compound  space group  system  functional  remark  result  measured
half-Heusler ScAuSn  F-43m  -1.5% uniaxial strain along [001]  RPBE  -  cell volume per atom 23 Å3/atom  unstrained ScAuSn (F-43m): volume 22.04 Å³/atom (diffraction)
RuCo  R-3m  -  vdW-DF-cx  not the ground state; doubtful: it includes the strain energy of another functional's geometry  ΔE_f 0.2 eV atom⁻¹  -
BiLi2NbO6  R3, no. 146  -  MACE-MPA-0 (machine-learned potential)  -  G_Hill 29.27 GPa; Hill-averaged Young's modulus 77.71 GPa; c11 158.3 GPa; c12 75.32 GPa; c13 26.50 GPa; c33 121.5 GPa  -
Mn3Te4Zn  P-43m, no. 215  -  HSE  -  largest single-site spin moment (m_max) 4.520 μB  -
ordered PbSe0.5Te0.5  P4/mmm, no. 123  -  TPSS  doubtful: so small a gap may close between the k-points  calculated band gap E_g 0.1 eV  PbSe0.5Te0.5 (alloy, Fm-3m): band gap 0.3 eV (300 K, optical gap)
Co9NbTaTi  P4mm, no. 99  -  MACE-MPA-0 (machine-learned potential)  -  c44 140.7 GPa; polycrystalline Poisson's ratio ν (Hill average) 0.295; isotropic aggregate V_P 5.999 km s⁻¹; transverse sound velocity v_t of the polycrystalline aggregate 3.232 km s⁻¹; Θ_D (elastic) 469.0 K  -
Cd3STe2  P3m1  -  GGA-PBEsol  -  ΔE_f -0.4 eV atom⁻¹  -
SSeSn  P-3m1, no. 164  keeping the MoSSe lattice  rev-vdW-DF2  -  electronic density of states at the Fermi level N(E_F) 0.525 states/eV per atom; c11 94.87 GPa; c12 38.76 GPa; c13 70.94 GPa; c33 82.44 GPa; c44 -18.06 GPa  -
C3GeSi4  Cm, no. 8  -4.5% strain along [100], no Poisson relaxation  GGA-PBEsol  doubtful  E_strain 28.96 meV atom⁻¹  -
ordered Sn0.75Si0.25  P3m1, no. 156  -  GGA-PBE  -  cell volume per atom 32 Å3/atom  -
AlN3Ti2V2  P63mc, no. 186  -  r²SCAN  -  DOS near E_F (about ±0.4 eV) 0.555 states/eV per atom  -
ordered Mg0.6Zn0.4O  R-3m, no. 166  [0001] axis strained uniaxially by -3%  rigid-ion Morse (force field)  -  cell volume per atom 9 Å3/atom  -
CaCuSe2  P4/mmm, no. 123  -  GGA-PBE  -  lowest zone-center optical phonon frequency (negative if imaginary) -36.99 cm^-1  -
matlockite-type BrFSr  -  +5.4% [001]/[110] shear strain  r²SCAN  -  hole conductivity effective mass (directional harmonic mean) 1.512 m0; E_strain 5.795 meV atom⁻¹; shearing stress (τ) 1.554 GPa  -
Ni3O4  Fd-3m, no. 227  +1% (001) biaxial strain  PET-OMat-S (machine-learned potential)  without LO-TO splitting  top zone-centre optical mode 560 cm^-1  -
HfN6Nb5  P-6m2, no. 187  -  rSCAN  -  DOS near E_F (about ±0.4 eV) 0.221 states/eV per atom  -
wurtzite copper hydride  -  +1% (10-10) biaxial strain  GGA-PBE  -  lowest zone-center optical phonon frequency (negative if imaginary) 84.67 cm^-1  -
CdO8W2Zn  P2, no. 3  -  PET-OMat-S (machine-learned potential)  -  cell volume per atom 12 Å3/atom  -
ordered Sn0.25Si0.75C  Cm, no. 8  -  GGA-PBEsol  -  calculated direct band gap 2.239 eV  -
Cd2Hg3Te6Zn  P3m1, no. 156  P3m1 site ordering, fraction of unlike pairs = 40%  PET-OMAD-S (machine-learned potential)  -  E_rel (reference: P3m1 ordering, 20% unlike pairs) 0.667 meV atom⁻¹  -
AlAs4Ga2In  P-4m2, no. 115  [100] axis strained uniaxially by -1.2%  GW (G0W0@PBE)  -  calculated direct band gap 1.099 eV  -
Ga2SrZn2  Imm2, no. 44  -  PET-MAD-S 1.6 (machine-learned potential)  -  lowest zone-center optical phonon frequency (negative if imaginary) 63.24 cm^-1  -
Al2As5Ga5P2  R3m, no. 160  [1-100] axis strained uniaxially by +3%  GGA-PBE  -  average lateral strain -0.624 %  -
ordered InSe0.25S0.75  P1, no. 1  +0.75% (001) biaxial strain  HSE06@PBE  -  calculated band gap E_g 1.9 eV  -
C3Si2Ti  P3m1, no. 156  -  SevenNet-0 (machine-learned potential)  -  cell volume per atom 11 Å3/atom  -
BiS3Sb  -  two-dimensional (2D) nanosheet, +1.6% equibiaxial in-plane strain  GGA-PBE  -  E_strain 3.929 meV atom⁻¹; average in-plane stress σ_2D (+ tensile, − compressive) 1.444 N/m  -
PbSi5Sn2  Cmm2, no. 35  -  GGA-PBEsol  -  DOS near E_F (about ±0.2 eV) 0.094 states/eV per atom  -
GeSSe  Pc, no. 7  -  PET-MAD-S 1.6 (machine-learned potential)  -  G_Hill 15.05 GPa; Hill-averaged Young's modulus 36.93 GPa; max. Γ phonon freq. (computed cell) 384.2 cm^-1; energy relative to the ordered I212121 structure 0.777 meV atom⁻¹  -
AsBaCa2P  P4mm, no. 99  -0.8% (100) biaxial strain  GGA-PBE  -  E_strain 0.930 meV atom⁻¹; average in-plane normal stress (+ tensile, − compressive) -0.479 GPa  -
ordered GaTe0.25Se0.75  P3m1, no. 156  -0.5% (0001) biaxial strain  PET-OMat-S+D3(BJ) (machine-learned potential)  -  E_strain 0.420 meV atom⁻¹; average in-plane normal stress (+ tensile, − compressive) -0.525 GPa  -
spinel MgIn2O4  Fd-3m  -  GGA-PBE  -  calculated band gap E_g 1.8 eV  -
FeCo6Pt  P4/mmm  +1.5% biaxial strain in the (110) plane, other dimensions held  EAM (force field)  -  E_strain 6.049 meV atom⁻¹; average in-plane normal stress (+ tensile, − compressive) 5.434 GPa  -